DFT results

Within HSEsol, tetragonal Sc<sub>3</sub>ZnAl<sub>2</sub> (space group P4/mmm) (remark: without LO-TO splitting) is found to have a highest zone-center phonon frequency of 294 cm⁻¹. Within HSE06, trigonal In<sub>4</sub>N<sub>3</sub>Sb (space group P3m1) is found to have a density of states within about 0.2 eV of the Fermi level of 0.155 states/eV per atom. Within PET-MAD-S 1.6 (machine-learned potential), monoclinic In<sub>3</sub>GaAs<sub>3</sub>Sb (space group Pm) (at the lattice parameters of In<sub>3</sub>GaP<sub>3</sub>Sb) is found to have a lowest optical phonon at the zone centre (negative if imaginary) of 25.60 cm⁻¹. Within SevenNet-l3i5+D3(BJ) (machine-learned potential), trigonal Mg<sub>2</sub>Hg<sub>2</sub>Se<sub>3</sub>Te (space group P3m1) ((0001) in-plane biaxial strain of +2%) is found to have an energy relative to the unstrained cell of 5.054 meV/atom and a mean in-plane stress, positive in tension of 1.359 GPa. rhombohedral Zr<sub>3</sub>O (space group R-3c) (at the lattice parameters of Zr<sub>3</sub>N) was studied in PBEsol, where its density of states within about 0.2 eV of the Fermi level equals 0.445 states/eV per atom. Within LDA, trigonal In<sub>3</sub>Ga<sub>3</sub>S<sub>3</sub>Te<sub>2</sub>Se (space group P31m) (remark: doubtful: the gap is so narrow that the bands may be inverted) is found to have a hole mass (harmonic mean over directions) of 0.251 m_e. tetragonal HfTiMoNi (space group P4mm) was studied in PBEsol, where its elastic constant C33 equals 271.4 GPa, its elastic constant C44 equals 49.65 GPa, its Drude plasma energy (mean over directions) equals 4.533 eV, its Drude plasma energy (in the basal plane) equals 4.772 eV, its Drude plasma energy (along c) equals 4.015 eV and its resistivity times mean free path, ρλ (mean over directions) equals 9.969 10⁻¹⁶ Ω m². trigonal IrAl (space group P3m1) was studied in PBEsol, where its formation energy equals -0.4 eV per atom. In the lab, IrAl (Pm-3m) shows a formation enthalpy of -185 kJ/mol (give or take 0.018, by direct synthesis calorimetry).